Calculated properties

* COTi₂ (P3̄m1): SevenNet-0 (machine-learned potential) (remark: without LO-TO splitting) highest-frequency Γ mode without LO–TO splitting 655 cm⁻¹
* LaRuSr (Cmcm): r2SCAN (remark: without LO-TO splitting) highest-frequency Γ mode without LO–TO splitting 128 cm⁻¹
* Al₂Sc₃Zn (P4/mmm), -1.5% biaxial strain parallel to (110): PBEsol (remark: without LO-TO splitting) highest-frequency Γ mode without LO–TO splitting 300 cm⁻¹
* CuGaIrPd (F4̄3m), -2% biaxial strain parallel to (001): HSE06 (remark: without LO-TO splitting) highest-frequency Γ mode without LO–TO splitting 226 cm⁻¹
* Cd₅SSe₃Te (R3m), pressurized to 8 GPa: Stillinger-Weber (force field) (remark: without LO-TO splitting) highest-frequency Γ mode without LO–TO splitting 390 cm⁻¹
* selenium dioxide (Aea2): PBEsol+D3(BJ) (remark: without LO-TO splitting) highest-frequency Γ mode without LO–TO splitting 876 cm⁻¹
* PtAu4 (I4/m), -1.5% biaxial strain in the (100) plane: PBEsol (remark: without LO-TO splitting) highest-frequency Γ mode without LO–TO splitting 148 cm⁻¹
* Al₃AsN₂ (P3m1): r2SCAN (remark: without LO-TO splitting) highest-frequency Γ mode without LO–TO splitting 712 cm⁻¹
* magnesium hafnate (Cmcm): MACE-MPA-0 (machine-learned potential) (remark: without LO-TO splitting) highest-frequency Γ mode without LO–TO splitting 683 cm⁻¹
* PtSe (R3m), +3% biaxial strain parallel to (0001): PBEsol (remark: without LO-TO splitting) highest-frequency Γ mode without LO–TO splitting 217 cm⁻¹
* CdHg₄Te₅ (I4̄): PET-OMAD-S (machine-learned potential) (remark: without LO-TO splitting) highest-frequency Γ mode without LO–TO splitting 147 cm⁻¹; vs experiment: Hg0.8Cd0.2Te (alloy, F-43m): highest zone-centre phonon = 151.5 cm⁻¹ (film, 300 K, far-infrared reflectivity)
* LiTe₂V (P6₃/mmc), +2% biaxial strain parallel to (0001), zero out-of-plane strain: PET-OMAD-S (machine-learned potential) (remark: without LO-TO splitting) highest-frequency Γ mode without LO–TO splitting 295 cm⁻¹
* Li₂NaRh₃Sn₃Zr₃ (Imm2), pressurized to 9 GPa: HSE06 (remark: without LO-TO splitting) highest-frequency Γ mode without LO–TO splitting 430 cm⁻¹
* SnPtS2Se2 (P-3m1), +2% biaxial strain in the (0001) plane, other dimensions held: rev-vdW-DF2 (remark: without LO-TO splitting) highest-frequency Γ mode without LO–TO splitting 297 cm⁻¹
* Na₂RbSc₃Se₆ (Cm): PET-OMat-S (machine-learned potential) (remark: without LO-TO splitting) highest-frequency Γ mode without LO–TO splitting 276 cm⁻¹
* AgPd₂Sr₂ (Immm), strained +2.25% in shear between [010] and [100]: PBEsol (remark: without LO-TO splitting) highest-frequency Γ mode without LO–TO splitting 171 cm⁻¹